Simulation summary

crystal & space group & theory & remark & average volume per atom [Å^3/atom] & lab value \\
\hline
PoGa2Se4 & I4/m, #87 & HSE06 & - & 28.0 & - \\
ordered MgTe0.25S0.75 & Amm2, #38 & PBEsol & - & 25.8 & - \\
matlockite-type cerium oxychloride & - & PBEsol+U & - & 18.7 & volume = 19.08 Å³/atom (diffraction) \\
Zr3TiV6Ir2 & R3m, #160 & r2SCAN & - & 16.1 & - \\
AgSb3Te4 & I4/mmm, #139 & r2SCAN+D3(BJ)-ATM & - & 29.3 & - \\
Rh4Ni3Sn & I4/mmm & PBEsol & - & 13.1 & - \\
TeSe2O6 & P21/c, #14 & r2SCAN & - & 16.4 & - \\
Mo3S5Te & Cm, #8 & MACE-MPA-0+D3(BJ) (machine-learned potential) & - & 19.0 & - \\
TiIn3 & I4/mmm, #139 & r2SCAN & - & 21.0 & - \\
RhCo3 & Pm-3m, #221 & PBEsol & - & 11.4 & - \\
Ba6FeCoC8 & P-1, #2 & PET-OMat-S (machine-learned potential) & - & 21.5 & - \\
Ag7Sn3 & C2/m & GAM & - & 20.7 & - \\
KRbSn2O3 & R-3m, #166 & MACE-MPA-0 (machine-learned potential) & - & 23.8 & - \\
Ba2LaN2 & C2/m & vdW-DF2 & - & 29.1 & - \\
BaCuSn & C2/m, #12 & SevenNet-0 (machine-learned potential) & doubtful: it relaxed to a cell whose proportions differ from the given one's by over 8% & 28.5 & - \\
ordered Sr0.375Ca0.625 & R-3m, #166 & MACE-MPA-0 (machine-learned potential) & - & 47.1 & - \\